DFT results

crystal	space group	system	theory	result	experimental value
rhombohedral In4AlP5 (indium aluminum phosphide)	R3m, #160	-	HSE06	theoretical electronic band gap 1.73 eV	Al0.2In0.8P (P63mc): band gap 1.8 eV (nanostructure, 300 K, broad cathodoluminescence peak assigned to the shell)
ferruccite (NaBF4)	Cmcm	at 4.5 GPa	PBE0	theoretical electronic band gap 11.72 eV	-
cubic Cd3HgO4 (cadmium mercury oxide)	Pm-3m, #221	-	r2SCAN+SOC	average DOS within approximately ±0.2 eV of the Fermi level 0.107 states/eV per atom	-
3R-silver indium oxide	-	+2.4% uniaxial strain along [1-100]	HSEsol	theoretical E_g (direct) 2.571 eV; strain energy 3.821 meV atom⁻¹; stress along the uniaxial loading direction (positive for tension) 3.546 GPa	unstrained AgInO2 (3-layer polytype, R-3m): smallest direct gap 3.0 eV (powder, diffuse reflectance)